Sc3GeS2 in Immm, No. 71 by HSE06 → computed VBM–CBM gap 0.0 eV
RbAgO2(1 0 0) in C2/c, No. 15, slab thickness = 13.1 Å by HSE06 → computed VBM–CBM gap 2.4 eV
Y3Ir(0 1 0) in Pnma, No. 62, slab thickness = 4.6 Å by optPBE-vdW → computed VBM–CBM gap 0.0 eV [expt.: bulk Y3Ir (Pnma): band gap 0 eV (metallic, no gap)]
HgAl4Sb4Te in Cm, No. 8 by HSE06 → computed VBM–CBM gap 1.5 eV
Pb3SnS4 in P21/m, (010) surface, 6.2 Å film by r2SCAN+rVV10 → computed VBM–CBM gap 0.6 eV
RhNi2Zn3(1 0 1) in P4/mmm, No. 123, slab thickness = 5.5 Å by HSE06 → computed VBM–CBM gap 0.0 eV
Sn3Ge4(0 0 1) in C2/m, No. 12, H-terminated 12.8 Å slab by HISS → computed VBM–CBM gap 1.2 eV
HgGaSbTe(11-20) in R3m, No. 160, slab thickness = 8.9 Å by N12-SX → computed VBM–CBM gap 1.3 eV
PdAu2Cu2Zn2, (001) surface slab, thickness: approx. 12 Å, indexing: ordered cell, substitution: In for outermost Au by HSE06 → computed VBM–CBM gap 0.0 eV
WRuCu2Al6(0 1 0) in Amm2, No. 38, slab thickness = 4.3 Å by r2SCAN → computed VBM–CBM gap 0.0 eV
SnAu in Pm-3m, No. 221 by r2SCAN → computed VBM–CBM gap 0.0 eV [expt.: SnAu (B8_1, P63/mmc): band gap 0 eV (a metal, no gap)]
AlBN2 in P-4m2, (100) surface, 9.8 Å film by HSE06 → computed VBM–CBM gap 3.5 eV
CaNi4Ge6 in I-42m, (100) surface, 9.4 Å film by r2SCAN → computed VBM–CBM gap 0.0 eV
In2Ga2S5Se in C2, No. 5 by sX-LDA → computed VBM–CBM gap 0.6 eV
TaCoGe in P-43m, No. 215 by HSE06 → computed VBM–CBM gap 0.0 eV
XA-type Fe2CoSi(1 1 0), slab thickness = 7.8 Å by PBEsol → computed VBM–CBM gap 0.0 eV